Crystal, Symmetry, Case, Method, Remark, Result, experiment
zinc metastannate (ZnSnO3), #155, -, HSE06@PBE, -, theoretical minimum direct energy gap 2.811 eV, "ZnSnO3 (R-3): optical gap 3.7 eV (at an unstated temperature, by optical absorption)"
ZrSrC4, #12, -, GGA-PBE, -, total density of states (TDOS) at EF 0.280 states/eV per atom, -
lead zirconate (PbZrO3), #99, -2.25% biaxial strain in the (001) plane, HSE06@PBE, -, theoretical minimum direct energy gap 3.948 eV, -
Sc2BeP2Te, #187, -, GGA-PBE, -, cell volume per atom 24.3 Å³ per atom, -
ordered PtGe0.5Si0.5, #26, +0.75% shear strain between [100] and [001], GGA-PBE, -, average distance from each atom to its closest neighbor 2.449 angstrom; shortest bond length from Si to its first coordination sphere 2.406 angstrom; longest Si–X distance (X = first-shell neighbor) 3.001 angstrom, -
BiMg, #187, "+2% biaxial strain in the (0001) plane, other dimensions held", PET-OMAD-S (machine-learned potential), -, "strain energy Es 5.344 meV atom⁻¹; average in-plane normal stress (+ tensile, − compressive) 1.484 GPa", -
Cs2LiBiBr6, P4/mmm, -, PET-OMat-S (machine-learned potential), without LO-TO splitting, highest-frequency Γ mode without LO–TO splitting 181 cm-1, -
ilmenite-type MnGeO3, R-3, -, LAK, -, orientationally averaged effective hole mass (harmonic average) 2.624 m_0; maximum site-projected spin moment 4.514 Bohr magnetons, "ordered moment 4.6 μB (for Mn, 4.2 K, time-of-flight neutron powder diffraction)"
BaMn2SbBi, #156, on the lattice of CaMn2SbBi, r²SCAN, -, DOS within ~0.2 eV of EF 0.240 states/eV per atom; maximum site-projected spin moment 3.815 Bohr magnetons, -
anti-Ruddlesden-Popper Ca4P2O, -, +1.5% biaxial strain in the (110) plane, GGA-PBE, -, conduction-band effective mass 0.28 m_0, -
Sn8AuNi, #21, -2% biaxial strain in the (001) plane, GGA-PBE, doubtful, DOS within ~0.2 eV of EF 0.408 states/eV per atom; strain energy Es 7.575 meV atom⁻¹, -
ordered Sn0.5Ge0.5Se2, #82, -0.75% biaxial strain in the (001) plane, GGA-PBE, -, cell volume per atom 31.8 Å³ per atom, -
FeSb, P63/mmc, no spin, GGA-PBEsol, -, DOS within ~0.4 eV of EF 1.281 states/eV per atom; relative energy vs. the run started from ferromagnetic order 114.8 meV per Fe atom, -
RuPt2NiGe4, Pm, -, PET-OMat-S (machine-learned potential), -, cell volume per atom 15.7 Å³ per atom, -
ordered Sc0.5In0.5N, #166, -, PBE0, -, theoretical minimum direct energy gap 3.349 eV, -
NbHf4N5, #139, -, MACE-MPA-0 (machine-learned potential), -, cell volume per atom 11.5 Å³ per atom, -